Compound  Symmetry  Case  measured  Theory  Remark  Result
Mg7ZnO8  P2/m, #10  applied [100]–[010] shear of +1.2%  -  DFT-r2SCAN  -  direction-averaged hole mass mh (harmonic mean) 2.368 m0; strain energy 0.559 meV per atom; shear stress 1.604 GPa
KScHf2O6  P4/mmm, #123  -  -  DFT-r2SCAN  -  formation energy per atom -3.30 eV/atom
stannic oxide (SnO2)  P3221, #154  using the TiO2 cell parameters  unstrained SnO2 (phase not stated): band gap = 3.6 eV (bulk, approximate)  DFT-HSE06  -  calculated VBM–CBM gap 3.63 eV
Hf2ZrTaO8  Pmm2, #25  under biaxial strain of -0.5% in the (001) plane  -  revTPSS  doubtful  electronic density of states near the Fermi level (within about 0.4 eV) 0.289 states/eV per atom
KSc2CuO4  C2/m, #12  external pressure of 4 GPa  -  PET-MAD-S 1.6 (machine-learned potential)  -  volume 13.0 Å³ per atom
Co3Au3Sn2  R3m  -  -  MACE-MPA-0 (machine-learned potential)  -  volume 17.6 Å³ per atom
Sn4Se3S  Pm-3m  on the lattice of Pb4Se3S  -  CHGNet 0.3.0 (machine-learned potential)  -  frequency of the lowest Γ-point optical mode (negative values denote imaginary frequencies) -103.8 cm^-1
CoFe  R-3m, #166  -  CoFe (Pm-3m): net moment = 2.42 μB/atom (at room temperature, by vibrating sample magnetometry, on an annealed powder)  rSCAN  doubtful: it relaxed to a cell whose proportions differ from the given one's by over 8%  magnetic moment 2.34 Bohr magnetons per atom
Sn2PbSi  Pmm2, #25  under biaxial strain of +1.5% in the (001) plane  -  DFT (LDA)  doubtful  electronic density of states near the Fermi level (within about 0.2 eV) 0.060 states/eV per atom
Pt6AgIn  P4/mmm, #123  under biaxial strain of +2% in the (110) plane  -  DFT-r2SCAN  -  electronic density of states near the Fermi level (within about 0.2 eV) 0.885 states/eV per atom; strain energy 11.17 meV per atom; mean in-plane stress (negative in compression) 5.683 GPa
NbTi2W3N6  P3m1, #156  -  -  PET-OMAD-S (machine-learned potential)  -  formation energy per atom -0.98 eV/atom
high quartz (silicon dioxide)  -  under biaxial strain of -1.2% in the (10-10) plane  unstrained SiO2 (P42/mnm): optical gap = 8.75 eV (single crystal, 290 K, optical absorption threshold)  DFT-PBEsol  -  calculated lowest direct bandgap 5.720 eV
GaBSb2  P-4m2, #115  -  -  PET-OMAD-S (machine-learned potential)  -  frequency of the lowest Γ-point optical mode (negative values denote imaginary frequencies) 80.01 cm^-1
NbTi2VO8  Cmm2, #35  -  -  PET-OMat-S (machine-learned potential)  -  incompressibility 177 GPa
beta′-MoO3  P21/c  -  -  rev-vdW-DF2  -  minimum pair distance r_min around Mo sites 1.744 Å
Ge3Si3N8  Pm, #6  under uniaxial strain of +0.5% in the [001] direction  -  DFT-PBEsol  -  d_max from Ge to its first coordination shell 1.881 Å; ⟨ε⊥⟩ -0.146 %
Fe5Co2PdNi2  P4/mmm, #123  ε = +1.5% along [001], all other strain components zero  -  DFT-PBE  -  magnetic moment 1.90 Bohr magnetons per atom
NbRuN2  P-6, #174  -  -  DFT-PBE  doubtful: it includes the strain energy of another functional's geometry  formation energy per atom -0.30 eV/atom
TlVC2  R3m, #160  -  -  PET-MAD-S 1.6 (machine-learned potential)  -  formation energy per atom 0.89 eV/atom
indium(III) nitride (InN)  Fm-3m, #225  using the PrN cell parameters  -  DFT-PBE  -  ν_VRH 0.221
GeTi3O8  Pmmm, #47  using the HfTi3O8 cell parameters  -  GFN1-xTB (tight binding)  -  calculated lowest direct bandgap 1.436 eV
Hf7V  P-6m2, #187  -  -  DFT-PBEsol  doubtful  volume 20.7 Å³ per atom
HfVTi2O8  Pmm2, #25  -  -  DFT-PBE  -  largest local magnetic moment (spin contribution) 1.137 μB
LaNiGe  P21/c, #14  -  -  DFT-PBE  -  largest local magnetic moment (spin contribution) 0.000 μB